DFT results

La3YO6 (P3m1)
functional: DFT-LDA
V/N: 14.9 Å3/atom

Ag3Cu3SnSb (Pmm2)
functional: DFT (PBEsol)
V/N: 16.4 Å3/atom

W2Re2SeTe7 (P3m1)
functional: r2SCAN+rVV10
theoretical band gap: 0.00 eV

MoWO5 (Amm2)
functional: PET-OMAD-S (machine-learned potential)
V/N: 13.1 Å3/atom

InGaPSb (Pmm2), +2% biaxial strain in the (001) plane
functional: B3PW91
remark: doubtful: the run may have ended in a false, metastable or unconverged electronic or spin state
theoretical band gap: 0.27 eV

InGaO2 (P-6m2)
functional: AM05
remark: doubtful: it includes the strain energy of another functional's geometry
formation energy per atom: -1.20 eV per atom

LiV2OF7 (Cm)
functional: PBE+U
unit-cell edge length a: 9.815 angstrom
b: 6.044 angstrom
unit cell dimension c: 6.452 angstrom
∠(a, c) of the conventional cell: 131.0 degrees

Fe3Co5 (Pm)
functional: AM05
density of states within about 0.2 eV of the Fermi energy: 0.815 states/eV per atom
spin polarization ratio near the Fermi energy: -43.68 %
largest local spin magnetic moment μ_spin: 2.579 Bohr magnetons

HAlO2 (Pmn2_1)
functional: HSE06@PBE
theoretical band gap: 7.52 eV

Hf2GeO6 (Immm)
functional: DFT (PBEsol)
V/N: 10.2 Å3/atom

lithium formate monohydrate (LiCH3O3), under 2 GPa pressure
functional: r2SCAN+D3(BJ)
unit cell dimension c: 4.719 angstrom
ρ_calc: 1.705 g cm⁻³
mean nearest-neighbor separation: 1.193 angstrom
minimum first-shell distance around O: 0.983 angstrom
longest O–X distance (X = first-shell neighbor): 1.258 angstrom
relative volume change: -7.541 %
observed: LiCH3O3 (Pna21): a = 9.974, b = 6.41, c = 4.833 Å (single crystal, 110 K, high-resolution single-crystal X-ray diffraction, on the paper's own axes)

ordered Hf0.25Zr0.75S2 (P-4m2)
functional: DFT (PBE)
formation energy per atom: -1.33 eV per atom

monoclinic ZrO2 (P21/c), +2% uniaxial strain along [001]
functional: DFT-LDA
unit-cell edge length a: 5.097 angstrom
b: 5.147 angstrom
unit cell dimension c: 5.348 angstrom
ρ_calc: 5.921 g cm⁻³
mean nearest-neighbor separation: 2.070 angstrom
minimum first-shell distance around Zr: 2.035 angstrom
observed: ZrO2 (P21/c): a = 5.147, b = 5.205, c = 5.319 Å (powder XRD, on the paper's own axes); unstrained ZrO2 (monoclinic, P21/c): density 5.7 g/cm³

AgCu2Al (Fm-3m)
functional: DFT (PBEsol)
ρ_calc: 8.059 g cm⁻³
mean nearest-neighbor separation: 2.598 angstrom
unit-cell edge length a: 5.999 angstrom
mean bond length between the Ag site and its 8 nearest neighbours: 2.598 angstrom

disodium trisulfide (Cmc2_1)
functional: r2SCANh
theoretical band gap: 2.16 eV

CaLi2 (I4/mmm)
functional: LAK
density of states within about 0.2 eV of the Fermi energy: 0.728 states/eV per atom